Computed values

[DFT-r2SCAN] tetragonal Ba2CuGa3Ge4 in P-4m2, La_{Ba}, with 25% lanthanum (remark: doubtful): density of states within about 0.4 eV of the Fermi level = 0.318 states/eV per atom
[DFT-PBEsol] In5GaP6 in C2, (100) surface, 12.3 Å film: ionization energy = 5.2 eV
[DFT-r2SCAN] orthorhombic copper germanium selenide: volume = 22 Å³ per atom; vs lab value: Cu2GeSe3 (Cc): volume = 21.48 Å³/atom (293 K, diffraction)
[DFT-HSE06] CdFe2O4 in I41/amd, neutral Fe vacancy, 28-atom cell: calculated widest gap near the Fermi level = 0.823 eV, calculated gap between filled and empty levels = 0.000 eV, net spin moment of the cell = 2 μB, largest spin moment on one atom = 4.202 μB; vs lab value: CdFe2O4 (Fd-3m): band gap = 2.3 eV (n-type electrode)
[DFT-HSE06] orthorhombic KLiSeO4 in Imm2: calculated band gap = 5.9 eV
[DFT-PBEsol] orthorhombic PtNi2B(010) slab in Cmcm, thickness t = 8.3 Å: surface energy = 2.1 J/m²
[HSE12] orthorhombic Cd3S2Se(010) slab in Fdd2, thickness t = 12.5 Å: calculated smallest direct gap = 2.615 eV
[HSEsol] rhombohedral Ba2PtAl(11-20) slab in R3m, thickness t = 8.9 Å: density of states within about 0.2 eV of the Fermi level = 0.554 states/eV per atom